Compound	Symmetry	Theory	Remark	Result	lab value
Hf2OSe3	P21/m	r²SCAN+rVV10	-	net spin moment 0.00 μB/atom	-
BaHo₂NiO₅	Immm	GGA-PBE	4f moments left out	site magnetic moment (max.) 1.38 μB; volume magnetization μ0M 0.00 T; magnetic energy difference ΔE = E_other − EFM (lowest-energy other order) -145 meV per magnetic atom	-
pentalithium aluminate	P-4m2	GGA-PBEsol	-	net spin moment 0.00 μB/atom	-
Lu₂SbS₃Br₃	P2₁/m	HSE	-	computed Eg (direct) 2.71 eV	-
Na₂AgBr₃	P-3m1	HSE	-	computed Eg (direct) 3.18 eV	-
Cs₂AgO	C2/m	r²SCAN	-	volume per atom 33.9 Å³ per atom	-
Li₅Mg₂₄	I-43m	GGA-PBEsol	-	volume per atom 22.9 Å³ per atom	-
lanthanum sesquisulfide	Pnma	an optimally tuned hybrid (PBE-based)	-	optimally tuned αSR 29.8 %; ⟨r²⟩ − ⟨r⟩² of the Wannier function used for tuning 2.63 Å²	-
rhombohedral BiAlO3	R3c	r²SCAN	-	net spin moment 0.00 μB/atom	-
Sr₂LuTaO₆	Fm-3m	r²SCAN	-	density 7.38 g/cm^3; energy relative to competing phases 49 meV/atom; crystal binding energy relative to isolated atoms 6.72 eV/atom	-
Mn₂NiAuSb₂	I-42d	r²SCAN	-	site magnetic moment (max.) 4.15 μB; volume magnetization μ0M 0.90 T; unsigned degree of spin polarisation at EF 85 %; magnetic energy difference ΔE = E_other − EFM (lowest-energy other order) 97 meV per magnetic atom	-
tetragonal SrCrO3	P4/mmm	r²SCAN+U	-	volume per atom 11.1 Å³ per atom	-
K₂La₂MnTe₅	Cm	r²SCAN	-	enthalpy of formation -1.49 eV/atom	-
Na3YBr6	C2/m	GGA-PBE	-	density 3.23 g/cm^3; energy relative to competing phases 14 meV/atom; crystal binding energy relative to isolated atoms 3.28 eV/atom	-
K₂FeF₅	C2/m	GGA-PBE	-	net spin moment 0.00 μB/atom	-
Rb₂Ba₂V₃F₁₂	P-3	r²SCAN+rVV10	-	site magnetic moment (max.) 2.11 μB; volume magnetization μ0M 0.00 T; magnetic energy difference ΔE = E_other − EFM (lowest-energy other order) -159.8 meV per magnetic atom	-
rubidium tetrafluoroaurate	P4/mbm	DD-r²SCANH with spin-orbit coupling	-	computed energy gap 7.96 eV	-
ThNiAl2Si	I4mm	r²SCAN	-	K0 119 GPa	-
NaSbBr₆	R-3	HSE	-	computed energy gap 1.98 eV	-
K₄LiTlO₄	I222	r²SCAN	-	computed energy gap 2.11 eV	-
Heusler Co2MnSb	Fm-3m	r²SCAN	-	modulus of rigidity (G) 89 GPa; Young modulus 231 GPa	-
BiAuTe₂	P3m1	r²SCAN+rVV10	-	computed energy gap 0.23 eV	-
monoclinic sodium antimony disulfide	C2/c	r²SCAN	-	volume per atom 24.5 Å³ per atom	NaSbS2 (P-1): volume = 23.95 Å³/atom (diffraction)
LiSc₃Al₃Si₂	Amm2	GGA-PBE	-	density 2.91 g/cm^3; crystal binding energy relative to isolated atoms 4.22 eV/atom; density of states at the Fermi energy 0.64 per eV per atom	-